UCu2Ge2 (I4/mmm): theory against experiment

Band gap. Calculations give 0.00 eV with optB86b-vdW, 0.00 eV with r2SCAN, 0.00 eV with HSE06, 0.00 eV with PBE, 0.00 eV with HSE12, 0.00 eV with BEEF-vdW, 0.00 eV with PBEsol, 0.00 eV with LDA, 0.00 eV with r²SCAN+SOC and 0.00 eV with PBEsol+SOC. In the lab it is 0 eV (ThCr2Si2 type, a metal, no gap).

Lattice constant a. Calculations give 3.972 Å with PBEsol. Measurements give 4.058 Å (ThCr2Si2 type).

Net moment. Calculations give 0.561 μB/atom with HSE12, 0.489 μB/atom with LDA, 0.535 μB/atom with BEEF-vdW, 0.528 μB/atom with PBE, 0.498 μB/atom with optB86b-vdW, 0.431 μB/atom with PBEsol+SOC, 0.501 μB/atom with PBEsol, 0.545 μB/atom with HSE06, 0.522 μB/atom with r²SCAN+SOC and 0 μB/atom with r2SCAN. Measurements give 0.348 μB (saturation moment per atom, single crystal, 2 K, SQUID magnetometry) and 0.176 μB (saturation moment per atom).

Lattice constant c. Calculations give 10.28 Å with PBEsol. In the lab it is 10.229 Å (polycrystal, X-ray powder diffraction).